Q: What does r2SCAN meta-GGA give for GaNiLa₂O₆ (space group C2/m) (spins alternating (010) planes)?
A: The largest atomic spin magnetic moment is 0.871 μ_B and the energy with respect to the ferromagnetically initialized state is 12.42 meV per Ni atom.

Task: estimate the r2SCAN meta-GGA result for Li2SiSeO6 (space group R3).
Answer: formation energy -1.86 eV/atom

Task: estimate the DFT (PBEsol) result for Fe₄USi₄ (space group I4/m) (+3.6% biaxial strain in the (001) plane) (remark: not the ground state; doubtful).
Answer: longest center-to-vertex distance in the U coordination polyhedron 3.221 Å

Task: estimate the r2SCAN+D3(BJ) result for NdOAt (space group P4/nmm).
Answer: V/N 26.4 Å3/atom

As measured, AlPt3 (P4/mbm) has a formation enthalpy of -280 kJ/mol (quoted from the de Boer 1988 and Pretorius 1991 compilations).
Q: What does RPA@PBEsol give for D0c AlPt₃ (remark: doubtful: it includes the strain energy of another functional's geometry)?
A: The formation energy is -0.72 eV/atom.

As measured, AlGa2N3 (alloy, P63mc) has a band gap of 4.09 eV (film, photoluminescence peak).
Q: What does GW (G₀W₀@HSE06) give for AlGa₂N₃ (space group P3m1) (+2% biaxial strain in the (0001) plane)?
A: The calculated Eg is 4.18 eV.

Task: estimate the HSE12s result for quaternary Heusler CrFeCoGe (space group F-43m) (-0.8% biaxial strain in the (001) plane).
Answer: D(E) averaged from about 0.2 eV below to about 0.2 eV above EF 0.431 states/eV per atom, electron spin polarization in an energy window around EF -34.42 % and largest atomic spin magnetic moment 2.844 μ_B

Q: What does rev-vdW-DF2 give for MgPt4PdSb (space group P4/mmm)?
A: The D(E) averaged from about 0.2 eV below to about 0.2 eV above EF is 0.376 states/eV per atom.

Q: What does WC give for GaCoRbF₆ (space group P3̄1m) (remark: doubtful: it includes the strain energy of another functional's geometry)?
A: The energy per atom referenced to the P312 atomic arrangement is 86.98 meV atom⁻¹.

Q: What does PET-OMat-S (machine-learned potential) give for Ga₃PtLa (space group I4mm) (remark: without LO-TO splitting)?
A: The highest-frequency Γ mode without LO–TO splitting is 211 1/cm.

Q: What does PBEsol+DMFT give for Pt₃Co₃MoTi (space group P4̄m2) (-2.25% biaxial strain in the (001) plane, other dimensions held)?
A: The calculated Eg is 0.00 eV.

Task: estimate the rev-vdW-DF2 result for H₃PSe₄ (space group Cm).
Answer: calculated direct band gap 1.705 eV

Q: What does PET-MAD-S 1.6 (machine-learned potential) give for In2Ga3P2Sb3 (space group R3m)?
A: The incompressibility is 53 GPa.

Q: What does TM give for PtSnNbS₆ (space group P3m1) (at 2 GPa)?
A: The D(E) averaged from about 0.2 eV below to about 0.2 eV above EF is 0.266 states/eV per atom.

In experiments on unstrained Li3N (P6/mmm), the volume is 11.36 Å³/atom (diffraction).
Task: estimate the PET-OMat-S (machine-learned potential) result for alpha-Li₃N (-2.4% biaxial strain in the (0001) plane).
Answer: V/N 10.5 Å3/atom

Q: What does DFT (PBEsol) give for MgHg₂Te₃ (space group I4/mmm)?
A: The incompressibility is 54 GPa.

Q: What does mBJ give for PbSrTi2O6 (space group P4/mmm) (at 4 GPa) (remark: doubtful)?
A: The electron band mass is 0.82 m_0.

Q: What does r2SCAN+D3(BJ) give for AlS (space group P3̄m1)?
A: The incompressibility is 34 GPa.

Q: What does r2SCAN meta-GGA give for Sn₄SSeTe₂ (space group Cmmm)?
A: The V/N is 29.4 Å3/atom.

Task: estimate the MACE-MPA-0 (machine-learned potential) result for SbB₇P₆As₂ (space group P3m1).
Answer: second-order elastic constant C11 223.0 GPa, second-order elastic constant C12 83.71 GPa, second-order elastic constant C13 15.67 GPa, second-order elastic constant C33 142.8 GPa and second-order elastic constant C44 -13.84 GPa

Task: estimate the mBEEF result for VTa8 (space group I4/mmm).
Answer: D(E) averaged from about 0.2 eV below to about 0.2 eV above EF 1.439 states/eV per atom

Task: estimate the AM05 result for Pd₉Mn₂Zr (space group P4/mmm).
Answer: D(E) averaged from about 0.4 eV below to about 0.4 eV above EF 0.736 states/eV per atom, electron spin polarization in an energy window around EF 10.89 % and largest atomic spin magnetic moment 3.943 μ_B

Task: estimate the HSE06 hybrid DFT result for Ti2Pd2InSb (space group Ama2) (at 2.5 GPa).
Answer: a 8.637 Å, b-axis length 8.639 Å, c-axis lattice parameter 12.25 Å, mass per unit volume 7.923 g cm⁻³, average nearest-neighbour interatomic distance 2.627 Å and average of the 4 shortest interatomic distances from the In site 2.667 Å

Task: estimate the CHGNet 0.3.0 (machine-learned potential) result for SnAlPt₂Ca (space group P4/nmm) (-1% uniaxial strain along [110]).
Answer: V/N 20.6 Å3/atom